How well do first-principles methods describe Sr2Rh5B4 (Fmmm)?

Volume: calculated: the RPA on the volume (on r2SCAN's orbitals) 14.19 Å³/atom; DFT-PBE 14.47 Å³/atom; DFT-r2SCAN 14.26 Å³/atom | experiment: 14.64 Å³/atom (diffraction)